{"compound": "NiPtGeSi(100) slab", "space_group": "Pmn21", "system": "3.6 Å thick film", "method": "r2SCAN meta-GGA", "remark": "doubtful: it includes the strain energy of another functional's geometry", "surface energy γ [J/m2]": 1.23}
{"compound": "Cu3Sn(100) slab", "space_group": "Pmmn", "system": "6.5 Å thick film", "method": "r2SCAN meta-GGA", "electronic density of states near the Fermi level (within about 0.2 eV) [states/eV per atom]": 0.369}
{"compound": "arsenopyrite-type RuSbS(001) slab", "system": "5.7 Å thick film", "method": "DFT-LDA", "work function [eV]": 4.85}
{"compound": "BiSb(001) slab", "space_group": "P2/m", "system": "19.2 Å thick film", "method": "GGA-PBEsol", "mean nearest-neighbour distance [Å]": 2.949, "film thickness (nucleus to nucleus) [Å]": 15.83, "minimum distance between any two atoms [Å]": 2.872}
{"compound": "NaTl", "space_group": "Pm-3m", "method": "GGA-PBE", "cell volume per atom [A^3/atom]": 28.5, "experiment": "NaTl (Fd-3m): volume = 26.19 Å³/atom (diffraction)"}
{"compound": "Sn2GeSeTe2", "space_group": "P3m1", "system": "In incorporated on the Sn sublattice (6-fold site), 25% In substitution", "method": "GGA-PBE", "calculated highest occupied to lowest unoccupied eigenvalue gap [eV]": 0.000}
{"compound": "ordered Hf0.5Zr0.5GeO4", "space_group": "I-4", "system": "neutral Ge vacancy (site 1 of 2), calculated in a cell of 24 atoms", "method": "GGA-PBE", "total magnetization of the cell [Bohr magnetons]": 4}
{"compound": "CrB-type ScSi(001) slab", "space_group": "Cmcm", "system": "12.7 Å thick film", "method": "optB88-vdW", "work function [eV]": 3.98}
{"compound": "ordered Hf0.25Zr0.25Ti0.5S2", "space_group": "P3m1", "system": "neutral Ti vacancy (site 2 of 2), calculated in a cell of 36 atoms", "method": "GGA-PBE", "calculated largest spacing between adjacent energy levels near the Fermi level [eV]": 0.329, "calculated highest occupied to lowest unoccupied eigenvalue gap [eV]": 0.329}
{"compound": "Ti2VC3(001) slab", "space_group": "Immm", "system": "9.0 Å thick film", "method": "GGA-PBEsol", "work function [eV]": 3.61}
{"compound": "GeSi2N4", "space_group": "P21/m", "system": "S incorporated on the N sublattice (site 3 of 4), sublattice concentration 1/16", "method": "GGA-PBEsol", "remark": "doubtful", "c-axis lattice parameter [Å]": 7.848, "average bond length at the dopant site (3 nearest neighbors) [Å]": 2.209}
{"compound": "6R-CaSi2", "method": "WC", "electronic density of states near the Fermi level (within about 0.4 eV) [states/eV per atom]": 0.196}
{"compound": "Ba2CaNBi", "space_group": "P4/mmm", "method": "PBE+D4", "compression modulus [GPa]": 41}
{"compound": "Sc2FeCoO6", "space_group": "R3", "method": "GGA-PBEsol", "remark": "doubtful", "c-axis lattice parameter [Å]": 13.57}
{"compound": "Cd2P3Cl", "space_group": "C2/c", "method": "HSE06@PBE", "calculated smallest direct gap [eV]": 2.235}
{"compound": "ilmenite CdTiO3", "space_group": "R-3", "system": "(10-11) surface, 17.4 Å film", "method": "GGA-PBEsol", "electron affinity [eV]": 3.50}
{"compound": "CdI2-type MgI2", "system": "free-standing 2D crystal, 2L", "method": "HSE06+D3(BJ)", "calculated smallest direct gap [eV]": 4.955}
{"compound": "ordered Ga0.25Al0.75Sb", "space_group": "Amm2", "method": "r2SCAN meta-GGA", "cell volume per atom [A^3/atom]": 29.4}
{"compound": "FeB-type HfSi", "system": "neutral Hf self-interstitial, Hf-rich limit, 32-atom supercell", "method": "SCAN", "remark": "doubtful: it includes the strain energy of another functional's geometry", "formation energy E_f [eV]": 6.53}
{"compound": "ordered Ga0.5Al0.5As(010) slab", "space_group": "Cm", "system": "10.0 Å thick film", "method": "r2SCAN meta-GGA", "ionization energy [eV]": 5.54}
{"compound": "Mn4Co3NiAl4Si4", "space_group": "P-43m", "method": "PET-OMat-S (machine-learned potential)", "cell volume per atom [A^3/atom]": 11.2}
{"compound": "SrCo2As2(101) slab", "space_group": "I4/mmm", "system": "3.7 Å thick film", "method": "GGA-PBEsol", "surface energy γ [J/m2]": 1.14}
{"compound": "Si3Ge2Sn", "space_group": "Imm2", "system": "neutral H in an interstitial position, 30-atom supercell, referenced to the pure elements", "method": "r2SCAN meta-GGA", "remark": "doubtful: it includes the strain energy of another functional's geometry", "formation energy E_f [eV]": 1.58}
{"compound": "MgAl(10-10) slab", "space_group": "R-3m", "system": "10.5 Å thick film", "method": "GGA-PBEsol", "remark": "doubtful", "electronic density of states near the Fermi level (within about 0.2 eV) [states/eV per atom]": 0.506}
{"compound": "ordered Ga0.5Al0.5P(11-20) slab", "space_group": "P3m1", "system": "5.8 Å thick film", "method": "GGA-PBE", "ionization energy [eV]": 5.72}
{"compound": "SnSSe", "space_group": "P3m1", "system": "neutral Sn vacancy (next to 6 Se), calculated in a cell of 24 atoms", "method": "PBE+D3(BJ)", "calculated highest occupied to lowest unoccupied eigenvalue gap [eV]": 0.046}
{"compound": "Co2B(101) slab", "space_group": "I4/mcm", "system": "6.4 Å thick film", "method": "GGA-PBEsol", "work function [eV]": 4.82}
{"compound": "ordered Sn0.5Ge0.5Se2", "space_group": "P2/m", "system": "As incorporated on the Se sublattice (next to 2 Ge and 1 Sn), sublattice concentration 1/16", "method": "r2SCAN meta-GGA", "remark": "doubtful: it includes the strain energy of another functional's geometry", "ΔE_sub [eV]": 1.37}
{"compound": "2H-WTe2", "system": "free-standing 2D crystal, 3L", "method": "rev-vdW-DF2", "remark": "doubtful", "harmonic mean of the directional hole effective masses [mₑ]": 0.419}
{"compound": "zinc-blende HgS(110) slab", "system": "12.5 Å thick film", "method": "GGA-PBEsol", "ionization energy [eV]": 5.55, "experiment": "HgS (phase not stated): ionisation energy = 5.9 eV (photoelectric threshold)"}
{"compound": "Ta3NbC4", "space_group": "I4/mmm", "system": "neutral C vacancy (next to 1 Nb and 5 Ta), 32-atom cell, from the pure elements", "method": "GGA-PBEsol", "remark": "doubtful", "formation energy E_f [eV]": 0.66}
{"compound": "ScVGe4(110) slab", "space_group": "F222", "system": "4.4 Å thick film", "method": "DFT-LDA", "remark": "doubtful: it includes the strain energy of another functional's geometry", "surface energy γ [J/m2]": 1.21}